RhCuAl2 in P2/m
functional: DFT (PBEsol)
average volume per atom: 13 A^3/atom

KGaSe2 in I-42d, +2.4% biaxial strain in the (001) plane
functional: r2SCAN meta-GGA
cell parameter a: 7.450 angstrom
c: 8.429 angstrom
crystallographic density Dx: 3.787 g cm⁻³
⟨dNN⟩: 2.660 angstrom
min. Ga–1NN distance: 2.431 angstrom
maximum distance from Ga to its first-shell neighbors: 2.431 angstrom

MgHgO2 in P3m1
functional: PET-OMat-S (machine-learned potential)
minimum optical phonon frequency ω_min at the Γ point (imaginary modes negative): 58.73 1/cm

In2S3 (diindium trisulfide) in Cc
functional: HSE06@PBE
calculated lowest direct bandgap: 2.522 eV
experiment: In2S3 (β, I41/amd): smallest direct gap 2.0 eV (300 K, optical)

CdHgZn3S5 in R3m
functional: DFT-LDA
directional harmonic mean hole mass ⟨1/mh*⟩⁻¹: 0.348 m₀

HfZr2TiS8 in Pmm2
functional: AM05
largest single-site spin moment (m_max): 0.117 Bohr magnetons

YSc2InN4 in Cccm
functional: revPBE
remark: doubtful
directional harmonic mean hole mass ⟨1/mh*⟩⁻¹: 0.376 m₀

Ga4PAs3 in Cm
functional: PBE+D3(BJ)
electron band mass: 0.05 m₀
experiment: GaP0.25As0.75 (alloy, F-43m): electron mass 0.15 m_e (5.7e+18 carriers per cm³, 300 K, n-type, reflectivity and Faraday rotation)

InGa5As6 in P3m1
functional: GFN1-xTB (tight binding)
remark: without LO-TO splitting
ω_max(Γ): 257 1/cm

Ge (germanium)
functional: DFT (PBEsol)
average volume per atom: 23 A^3/atom
experiment: volume 22.64 Å³/atom (298 K, diffraction)

NiSi in Fm-3m
functional: DFT (PBE)
formation energy from the elements: 0.0 eV per atom
experiment: NiSi (Pnma): formation enthalpy -89.6 kJ/mol, or -0.464 eV/atom (298 K)

TiCo2Al in P4/mmm, -2.4% uniaxial strain along [001]
functional: DFT (PBEsol)
average volume per atom: 12 A^3/atom